NiSi [P63/mmc] (started as wurtzite) was studied in PBE, where its electronic DOS in a window of about ±0.2 eV centered on the Fermi energy equals 0.475 states/eV per atom.

Lu2Si2O7 [C2/m] was studied in MACE-MPA-0 (machine-learned potential), where its formation energy per atom equals -3.5 eV/atom.

WMoSSe3 [Pmn2_1] (+1% isotropic strain within the (010) plane) was studied in PBE+D3(BJ), where its lattice constant a equals 3.277 Å, its b-axis length equals 12.57 Å, its unit-cell edge length c equals 5.671 Å, its crystal density equals 7.799 g/cm³, its average nearest-neighbour interatomic distance equals 2.494 Å and its minimum first-shell coordination distance d_min of W equals 2.531 Å.

PbCdSeTe [R3m] was studied in r²SCAN (remark: without LO-TO splitting), where its highest-frequency Γ mode without LO–TO splitting equals 133 cm^-1.

Fe2NiB [I-4] (+0.5% isotropic strain within the (001) plane) was studied in SevenNet-l3i5 (machine-learned potential), where its elastic strain energy equals 0.408 meV atom⁻¹ and its average in-plane normal stress (+ tensile, − compressive) equals 1.369 GPa.

wurtzite AlP [P6_3mc] was studied in PBE+D3(BJ), where its bulk modulus K equals 87 GPa. In the lab, AlP (F-43m) shows a bulk modulus of 95 GPa.

Within PET-MAD-S 1.6 (machine-learned potential), Mg4SeTe3 [P3m1] (-0.5% isotropic strain within the (0001) plane) is found to have a cell volume per atom of 32 A^3/atom.

IrCoNiSi6 [I4mm] (+3% isotropic strain within the (001) plane) was studied in PBE, where its lattice constant a equals 3.985 Å, its unit-cell edge length c equals 16.16 Å, its crystal density equals 6.190 g/cm³, its average nearest-neighbour interatomic distance equals 2.381 Å, its minimum first-shell coordination distance d_min of Co equals 2.344 Å and its longest Co bond length in the first coordination shell equals 2.390 Å.

Al4SbAs3 [P3m1] was studied in PBEsol, where its bulk modulus K equals 66 GPa.

CuZr2 [I4/mmm] was studied in PBEsol, where its cell volume per atom equals 19 A^3/atom. In the lab, CuZr2 (I4/mmm) shows a volume of 19.33 Å³/atom (diffraction).

Within HSEsol, an ultrathin sheet of Cu2WS2Se2 (remark: doubtful) is found to have an electron affinity (EA) of 4.1 eV.

Within PET-OMAD-S (machine-learned potential), Bi2TiAlO6 [P4/mmm] (external pressure of 6 GPa) is found to have a cell volume per atom of 11 A^3/atom.

Within rSCAN, Si2GeC [P-4m2] (under uniaxial strain of +1.6% in the [110] direction, other dimensions fixed) is found to have an electronic DOS in a window of about ±0.2 eV centered on the Fermi energy of 0.168 states/eV per atom and an average v_F of 4.767 10⁵ m/s.

Within PBEsol, cinnabar-type HgSe [P3121] is found to have a cell volume per atom of 25 A^3/atom. In the lab, HgSe (F-43m) shows a volume of 27.98 Å³/atom (diffraction).

Hg2SSe [R3m] (at the lattice parameters of Cd2SSe) was studied in MACE-MPA-0 (machine-learned potential), where its lowest zone-centre optic mode frequency (negative when imaginary) equals 20.57 cm^-1.

Within PBE+U, K2CoNiF6 [Fm-3m] is found to have a lattice constant a of 8.180 Å.

BiTeBr [Pnma] was studied in r²SCAN+D3(BJ), where its theoretical band gap equals 1.5 eV. Experiment gives BiTeBr (P3m1) an optical gap of 0.55 eV (light polarised E parallel to c).

YInN2 [P4/mmm] was studied in PBE, where its N(E_F) equals 0.027 states/eV per atom.

CoPt2Ni [Cmmm] was studied in PBEsol (remark: not the ground state), where its lattice constant a equals 5.357 Å, its b-axis length equals 7.167 Å, its unit-cell edge length c equals 2.684 Å, its crystal density equals 16.37 g/cm³, its average nearest-neighbour interatomic distance equals 2.609 Å and its minimum first-shell coordination distance d_min of Pt equals 2.609 Å.

Within PBE0@PBE, In3GaSe2S2 [P3m1] (-1.5% isotropic strain within the (0001) plane) is found to have a theoretical min. direct gap of 2.075 eV.

SnSiS2Se2 [P2/m] was studied in PBE+D3(BJ), where its crystal density equals 4.621 g/cm³, its average nearest-neighbour interatomic distance equals 2.430 Å, its lattice constant a equals 5.999 Å, its b-axis length equals 3.578 Å, its unit-cell edge length c equals 6.178 Å and its lattice angle β of the conventional cell equals 91.80 deg.

Within PBEsol, B2AsSb [R3m] (-1% uniaxial strain along [0001]) is found to have an avg. transverse strain ε_T of 0.129 %.

WMo2ReS8 [Cm] (uniaxial strain ε = -3% along [010]) was studied in PBE+D3(BJ), where its electronic DOS in a window of about ±0.4 eV centered on the Fermi energy equals 0.212 states/eV per atom, its elastic strain energy equals 10.20 meV atom⁻¹ and its σ (uniaxial, tension positive) equals -6.562 GPa.

Fe3SSe2 [P4/nmm] was studied in rev-vdW-DF2, where its cell volume per atom equals 17 A^3/atom.